| compound | symmetry | case | method | remark | result | measured |
|---|---|---|---|---|---|---|
| silver indium telluride | Pna2₁, No. 33 | zinc replacing indium, 1 in every 8 substituted | PBEsol | - | theoretical widest band gap in the vicinity of the Fermi level 0.220 eV; theoretical E_gap (HOMO-LUMO) 0.000 eV | undoped AgInTe2 (I-42d): band gap 1.03 eV |
| ZnAl2O4 spinel | Fd-3m | Ca substituting for Zn, 1 in 8 | EV93 | - | theoretical widest band gap in the vicinity of the Fermi level 4.552 eV; theoretical E_gap (HOMO-LUMO) 4.552 eV | - |
| Ge8 S3 Se4 Te1 | Pm, No. 6 | - | r2SCANh | - | theoretical widest band gap in the vicinity of the Fermi level 1.466 eV; theoretical E_gap (HOMO-LUMO) 1.466 eV | - |
| Cd1 Se1 Te7 Zn7 | P1, No. 1 | - | GW (G0W0@PBE) | - | theoretical widest band gap in the vicinity of the Fermi level 1.669 eV; theoretical E_gap (HOMO-LUMO) 1.669 eV | - |
| BaSi7P10 | P1 | Te substituting for P (site 3 of 10), 1 in 20 | r2SCAN | - | theoretical widest band gap in the vicinity of the Fermi level 0.890 eV; theoretical E_gap (HOMO-LUMO) 0.000 eV | - |
| Al5 As4 Ga3 Sb4 | R3m, No. 160 | bismuth replacing antimony (site 4 of 4), 1 in every 12 substituted | HSE06 | - | theoretical widest band gap in the vicinity of the Fermi level 0.570 eV; theoretical E_gap (HOMO-LUMO) 0.570 eV | - |
| Sn3As2Se6 | P-3 | Pb substituting for Sn (6-fold site), 1 in 9 | r2SCAN | - | theoretical widest band gap in the vicinity of the Fermi level 0.216 eV; theoretical E_gap (HOMO-LUMO) 0.216 eV | - |
| Mg1 Pb2 S2 Se1 | I4/mmm, No. 139 | arsenic replacing selenium, 1 in every 5 substituted | PBEsol+D3(BJ) | - | theoretical widest band gap in the vicinity of the Fermi level 0.833 eV; theoretical E_gap (HOMO-LUMO) 0.000 eV | - |
| ordered In₀.₅Ga₀.₅As | Pmc2₁, No. 26 | neutral arsenic on the gallium site, 32 atoms per supercell | PBE0-1/3 | - | theoretical widest band gap in the vicinity of the Fermi level 1.291 eV; theoretical E_gap (HOMO-LUMO) 1.291 eV | In0.5Ga0.5As (alloy, F-43m): band gap 0.72 eV (polycrystal, 300 K, direct, n = 5e16 to 2.5e18 cm-3, photoconductivity) |
| Cu2HgSiS4 | Pmn21 | - | optB88-vdW | - | theoretical widest band gap in the vicinity of the Fermi level 0.830 eV; theoretical E_gap (HOMO-LUMO) 0.830 eV | - |
| ferric phosphate | P1̄, No. 2 | neutral vacant iron site, 36 atoms per supercell | r2SCAN | doubtful | theoretical widest band gap in the vicinity of the Fermi level 0.724 eV; theoretical E_gap (HOMO-LUMO) 0.554 eV | - |
| MgZn3Se3Te | R3m | - | HSE06 | - | theoretical widest band gap in the vicinity of the Fermi level 1.677 eV; theoretical E_gap (HOMO-LUMO) 1.677 eV | - |
| Cd3 S4 Se2 Zn3 | P4̄m2, No. 115 | - | PBEsol | - | theoretical widest band gap in the vicinity of the Fermi level 1.083 eV; theoretical E_gap (HOMO-LUMO) 1.083 eV | - |
| Mg3Ni5O8 | R-3m | - | HSE06 | not the ground state | theoretical widest band gap in the vicinity of the Fermi level 3.565 eV; theoretical E_gap (HOMO-LUMO) 3.565 eV; maximum atom-resolved spin moment 1.757 μ_B | - |
| Al1 N6 Sc3 Y2 | Pm, No. 6 | - | r2SCAN | - | theoretical widest band gap in the vicinity of the Fermi level 0.518 eV; theoretical E_gap (HOMO-LUMO) 0.518 eV | - |
| Al3 As5 Ga3 P1 | P1, No. 1 | neutral gallium on the aluminum site (site 2 of 3), 24 atoms per supercell | HSE06 | - | theoretical widest band gap in the vicinity of the Fermi level 2.007 eV; theoretical E_gap (HOMO-LUMO) 2.007 eV | - |
| Cs1 P1 S3 | Immm, No. 71 | selenium replacing sulfur (5-fold site), 1 in every 18 substituted | r2SCAN | - | theoretical widest band gap in the vicinity of the Fermi level 2.146 eV; theoretical E_gap (HOMO-LUMO) 2.146 eV | - |
| GeGaSbSe | - | In substituting for Ge in a sheet, 1 in 9 | r2SCAN | - | theoretical widest band gap in the vicinity of the Fermi level 0.645 eV; theoretical E_gap (HOMO-LUMO) 0.000 eV | - |
| Al1 Ga1 S1 Se1 | P3̄m1, No. 164 | neutral vacant gallium site, 32 atoms per supercell | rVV10 | doubtful | theoretical widest band gap in the vicinity of the Fermi level 1.191 eV | - |
| HgO | P3221 | Tl substituting for Hg, 1 in 12 | rev-vdW-DF2 | - | theoretical widest band gap in the vicinity of the Fermi level 0.678 eV; theoretical E_gap (HOMO-LUMO) 0.000 eV | undoped HgO (Pnma): band gap 1.9 eV (powder) |
| 2H-BaNiO3 | P63/mmc | - | mTASK | - | theoretical widest band gap in the vicinity of the Fermi level 2.008 eV; theoretical E_gap (HOMO-LUMO) 2.008 eV | - |
| Mg3 O8 Si2 Zn1 | R3̄m, No. 166 | - | HSE06 | - | theoretical widest band gap in the vicinity of the Fermi level 5.747 eV; theoretical E_gap (HOMO-LUMO) 5.747 eV | - |
| LiInP2O7 | P21 | Sn substituting for In, 1 in 4 | HSE06 | - | theoretical widest band gap in the vicinity of the Fermi level 3.141 eV; theoretical E_gap (HOMO-LUMO) 1.422 eV; net spin magnetisation per cell 1 μ_B; maximum atom-resolved spin moment 0.266 μ_B | - |
| ordered GaP₀.₆₂₅As₀.₃₇₅ | P3m1, No. 156 | aluminum replacing gallium (site 2 of 8), 1 in every 24 substituted | HSE12 | - | theoretical widest band gap in the vicinity of the Fermi level 2.038 eV; theoretical E_gap (HOMO-LUMO) 2.038 eV | - |